Calculated properties

monoclinic FeCoSb2PS (space group Pm), 2 + 2 superlattice
functional: PET-OMat-S (machine-learned potential)
atomic volume: 17 Å³/atom

cubic sodium oxide (space group Pn-3m)
functional: r2SCAN
atomic volume: 21 Å³/atom
experimental value: Na2O (Fm-3m): volume = 14.25 Å³/atom (diffraction)

orthorhombic TaWSiGe (space group Pmm2), 2 + 2 superlattice
functional: PW91
formation energy from the elements: 0.0 eV per atom

GeSb2S4, 2D slab
functional: PBE+SOC
remark: doubtful: the gap is so narrow that the bands may be crossed or inverted
theoretical minimum direct band gap: 0.331 eV

tetragonal niobium dioxyfluoride (space group P4/mmm)
functional: PBE
formation energy from the elements: -2.8 eV per atom

ZrSnS2Se2 (space group P2221), 2 + 2 superlattice
functional: LDA
conduction-band effective mass: 0.57 mₑ

tin disulfide, 2D slab, two layers, turned 180°, S over S
functional: SevenNet-l3i5+D3(BJ) (machine-learned potential)
interlayer binding energy Eb of the two sheets: 0.207 J m-2

InAl3As4 (space group Amm2)
functional: PBEsol
atomic volume: 24 Å³/atom

WTe2, sheet, two layers, turned 180°, Te over a hollow
functional: SCAN
valence band maximum below the vacuum level: 4.8 eV

BiSbSTe2, 2D slab, two layers, parallel, Te over Sb
functional: r2SCAN+rVV10
remark: doubtful
electron affinity: 5.5 eV

ZrSSe, 2D slab, two layers, turned 180°, S over S
functional: PBE+D3(BJ)
a: 3.691 Å
mean nearest-neighbor separation: 2.598 Å
thickness between the outermost atoms: 9.038 Å
interlayer separation d (center to center): 5.989 Å

MoWRu4Co2 (space group P-6m2), 1 + 1 superlattice
functional: revPBE
DOS within ~0.4 eV of EF: 1.152 states/eV per atom
spin polarization ratio near the Fermi energy: -9.15 %
maximum site-projected spin moment: 1.594 μB

RuPtNi2Si2Ge2 (space group Pm), 1 + 1 superlattice
functional: MACE-MPA-0 (machine-learned potential)
K0: 162 GPa

tetragonal intermetallic Ba2Bi (space group I4/mmm)
functional: SCAN
remark: doubtful: it includes the strain energy of another functional's geometry
formation energy from the elements: -0.9 eV per atom

rhombohedral intermetallic AgSn (space group R-3m)
functional: WC
DOS within ~0.4 eV of EF: 0.324 states/eV per atom

WSSe, 2D slab, two layers, parallel, S over Se
functional: LDA
interlayer binding energy Eb of the two sheets: 0.081 J m-2